Calculated properties

DFT-PBEsol gives substitutional Ag on the Mg site (Ag_Mg) (next to 4 S) in Mg6S4TeSe (space group P3, #143) (doped with 5.56% silver) (remark: doubtful: the moment doesn't fit the electron count, so bands are partly filled on this k-mesh) a cell spin magnetic moment of 0.890 μB and a largest atomic spin magnetic moment of 0.140 μB.
DFT-PBE gives potassium trisulfide (space group Cmc21, #36) a formation energy of -0.8 eV/atom. As measured, K2S3 (Cmc21) has a formation enthalpy of -467 kJ/mol, or -0.969 eV per atom (at 298 K, from a table of recommended values).
AM05 predicts that substitutional Fe on the Co site (Fe_Co) in cobalt nickel silicide (Co2NiSi6) (space group P-3m1, #164) (doped with 25% iron) has a near-Fermi-level density of states (DOS, window half-width ≈ 0.4 eV) of 0.326 states/eV per atom.
revPBE gives scandia (space group R-3, #148) a theoretical band gap Eg of 4.2 eV. Experiment gives Sc2O3 (Ia-3) a band gap of 5.9 eV (single crystal).
optB86b-vdW predicts that a freestanding sheet of BiSbSe3 (space group R3m, #160) (2-layer slab) (remark: doubtful: it includes the strain energy of another functional's geometry) has a cleavage energy Ecl of 0.4 J m⁻².
DFT-PBE predicts that a neutral Bi vacancy defect (Vac_Bi) in GeBiTe2 (space group R-3m, #166) (pure-element reservoirs, 28-atom supercell) (remark: doubtful: it includes the strain energy of another functional's geometry) has a formation enthalpy of -1.0 eV.
B3LYP gives TaNbP2O10 (space group P4mm) a theoretical band gap Eg of 5.0 eV.
DFT-PBEsol gives neutral Ru on the Al site (Ru_Al) in CsCl-type ruthenium aluminide (32-atom supercell) a mean outward displacement of first-shell atoms from the defect site of -0.004 angstrom and a maximum atomic displacement in the host lattice of 0.019 angstrom.
PBE+D3(BJ) gives ordered WS1.5Se0.5 (space group Pmn21, #31) a unit-cell parameter a of 3.184 angstrom, a lattice constant b of 5.509 angstrom, a unit-cell parameter c of 12.32 angstrom, a ρ_calc of 8.344 g cm⁻³, an average nearest-neighbor distance of 2.427 angstrom and a mean interlayer spacing ⟨d⟩ of 6.160 angstrom.
HSE06@PBE predicts that a (010)-oriented surface of cesium hafnium sulfide (Cs2HfS3) (space group P21/m, #11) (3.9 Å thick film) has a theoretical direct band gap of 3.680 eV.
DFT-r2SCAN gives LiCuClBr (space group P3m1, #156) a mean atomic volume of 22 Å3/atom.
PBE+U predicts that a (11-20)-oriented surface of cobalt aluminum oxide (CoAlO3) (space group R-3, #148) (4.8 Å thick film) has an ionization potential (IP) of 6.2 eV.
DFT-PBE gives ordered WS0.5Se1.5 (space group P2/m, #10) a hole effective mass (harmonic mean over directions) of 0.776 mₑ.
DFT-PBEsol gives a neutral Zr vacancy defect (Vac_Zr) (site 3 of 3) in Zr6C5N (space group P-3m1, #164) (36-atom supercell) a near-Fermi-level density of states (DOS, window half-width ≈ 0.4 eV) of 0.323 states/eV per atom.
HSE06@PBE predicts that the (110) surface of rock-salt CaO (space group Fm-3m) (5.1 Å film) has a theoretical band gap Eg of 2.8 eV. Experiment gives bulk CaO (rock-salt, Fm-3m) a band gap of 7.09 eV.
DFT-HSE06 predicts that a (110)-oriented surface of barium strontium bismuth chloride (BaSrBiCl) (space group P4/mmm, #123) (6.6 Å thick film) has a theoretical band gap Eg of 1.3 eV.